Computed values

MACE-MPA-0 (machine-learned potential) predicts that Cs2Rb2KCuSb2 (space group R-3m) has an atomic volume of 41.6 A^3/atom.
GAM predicts that ordered CdS₀.₂₅Te₀.₇₅ (space group P3m1) has an atomic volume of 35.5 A^3/atom.
HSE06 predicts that CoAgSn₆ (space group R3̄) has an atomic volume of 24.1 A^3/atom.
PBEsol gives Ti₂Ag₅ (space group R3̄m) an atomic volume of 16.7 A^3/atom.
PBEsol predicts that Ba3Sn5 (space group Cmcm) (+3% biaxial strain in the (001) plane) has an atomic volume of 35.3 A^3/atom. Experiment gives unstrained Ba3Sn5 (Cmcm) a volume of 34.51 Å³/atom (diffraction).
PET-OMat-S (machine-learned potential) predicts that Y₂AuMg (space group Fm3̄m) ((111) biaxial strain, ε = +2%) has an atomic volume of 25.5 A^3/atom.
PBEsol predicts that Ta2Nb5 (space group I4/mmm) has an atomic volume of 17.5 A^3/atom.
HSE06 gives InScAl2N4 (space group I-4m2) an atomic volume of 10.2 A^3/atom.
PET-OMAD-S (machine-learned potential) predicts that Mg₂Zn₂Se₃Te (space group C2) has an atomic volume of 25.7 A^3/atom.
r2SCAN gives PuZn2 (space group Fd-3m) an atomic volume of 18.8 A^3/atom. As measured, it has a volume of 19.47 Å³/atom (diffraction).
PET-MAD-S 1.6 (machine-learned potential) predicts that Sc₂TiCu (space group P4/mmm) (-1% [001] uniaxial strain) has an atomic volume of 18.9 A^3/atom.
PBEsol gives Li₂MnSiSe₄ (space group I4̄2m) ((001) biaxial strain, ε = +0.75%) an atomic volume of 22.7 A^3/atom.
HSE06 predicts that Al₆Si₅ (space group R3̄c) (-1% [0001] uniaxial strain) has an atomic volume of 19.0 A^3/atom.
PET-MAD-S 1.6 (machine-learned potential) gives ordered Mg₀.₅Zn₀.₅Se (space group P3m1) an atomic volume of 24.5 A^3/atom.
PBEsol predicts that Li2CdSi (space group F-43m) has an atomic volume of 15.6 A^3/atom.
SevenNet-0 (machine-learned potential) predicts that Co₂AgCu₂ (space group R3̄m) has an atomic volume of 12.9 A^3/atom.
PBEsol gives Zn₃Sb₂ (trizinc diantimonide) (space group C2/m) an atomic volume of 24.4 A^3/atom.
PET-OMAD-S (machine-learned potential) predicts that TiPt₂Al₅ (space group I4/mmm) (-2.4% [100] uniaxial strain) has an atomic volume of 14.8 A^3/atom.
SevenNet-l3i5 (machine-learned potential) gives BaSrRhH5 (space group Imm2) (+1.2% uniaxial strain along [100]) an atomic volume of 15.2 A^3/atom.
PET-OMat-S (machine-learned potential) predicts that Ta₃NbFe₄Co₄Ga₄ (space group P4̄3m) (at p = 6 GPa) has an atomic volume of 12.7 A^3/atom.
PBEsol predicts that Rb₂CoF₄ (space group I4/mmm) has an atomic volume of 16.3 A^3/atom.
SCAN+rVV10 gives K₂CdGe (space group Cmcm) (at p = 2 GPa) an atomic volume of 29.8 A^3/atom.
HISS predicts that Ta₂TiMoSi₄ (space group Pmm2) (+1% [010] uniaxial strain) has an atomic volume of 15.0 A^3/atom.
PBEsol predicts that Hg₂GeTe₄ (space group I4̄) ((100) biaxial strain, ε = -1%) has an atomic volume of 31.6 A^3/atom.
vdW-DF-C09 predicts that LaPdAuSn₂ (space group P4/nmm) (+1.5% [110] uniaxial strain) has an atomic volume of 23.2 A^3/atom.
EAM (force field) gives PtPdFe₃ (space group I4mm) an atomic volume of 12.4 A^3/atom.
HSE06 predicts that LaY₄ (space group I4/m) has an atomic volume of 34.6 A^3/atom.
r2SCAN predicts that Li₂AgSb (space group Amm2) has an atomic volume of 24.8 A^3/atom. As measured, Li2AgSb (F-43m) has a volume of 17.83 Å³/atom (diffraction).
PBEsol gives In₂Ga₂S₅Se (space group C2) an atomic volume of 20.5 A^3/atom.
r2SCAN gives Sn₂BiScSe₂S₃ (space group Cm) ((001) biaxial strain, ε = +1.2%) an atomic volume of 27.4 A^3/atom.
PET-OMat-S (machine-learned potential) gives MnIr₃Ga₄ (space group Im3̄m) (remark: not the ground state) an atomic volume of 13.9 A^3/atom.
rev-vdW-DF2 predicts that SnFBr (space group C2/m) has an atomic volume of 26.3 A^3/atom.